First-principles data

| Crystal | Symmetry | System | Method | Remark | V/N [Å^3/atom] | experimental value |
|---|---|---|---|---|---|---|
| orthorhombic Sn$_4$CoRuCa$_2$ | Amm2 | under biaxial strain of +1% in the (001) plane | HSE06 | - | 21.8 | - |
| YRu2GaC | Cmcm | - | PET-OMat-S (machine-learned potential) | - | 15.9 | - |
| hexagonal chromium titanium aluminum carbide | P6$_3$/mmc | - | HSE06 | doubtful | 11.5 | - |
| monoclinic PtZrHfTe$_6$ | Cm | - | r2SCAN+rVV10 | - | 29.7 | - |
| orthorhombic InAu$_2$Mn | Pmmm | - | SevenNet-0 (machine-learned potential) | - | 18.2 | - |
| orthorhombic tin selenide | Pnma | - | rev-vdW-DF2 | - | 27.4 | SnSe (Fm-3m): volume = 27.27 Å³/atom (diffraction) |
| HfZrNi4 | P-3m1 | - | MACE-MPA-0 (machine-learned potential) | - | 13.9 | - |
| orthorhombic AuCoBa$_2$N$_2$ | Pmmm | - | MACE-MPA-0 (machine-learned potential) | - | 20.6 | - |
| trigonal In$_2$CuNi$_2$ | P3m1 | - | LDA | - | 15.0 | - |
| orthorhombic MgCa$_4$Te$_4$S | Immm | - | GGA-PBEsol | - | 28.5 | - |
| K3NaNb4O12 | Im-3m | - | GGA-PBEsol | - | 12.6 | - |
| Ba2CaRuSe6 | I4/m | -1.2% biaxial strain in the (001) plane | r²SCAN | - | 27.2 | - |
| orthorhombic C$_5$H$_5$Br$_2$N | Pca2$_1$ | - | r2SCAN+rVV10 | - | 12.9 | volume = 13.58 Å³/atom (297 K, diffraction) |
| tetragonal RhTi$_2$ | I4/mmm | - | PET-OMat-S (machine-learned potential) | - | 15.4 | - |
| trigonal Cd$_2$SrAs$_2$ | P$\bar{3}$m1 | - | GGA-PBEsol | - | 25.1 | - |
| hexagonal Zr$_3$O | P6$_3$22 | - | GGA-PBEsol | - | 17.4 | Zr3O (R-3c): volume = 17.83 Å³/atom (diffraction) |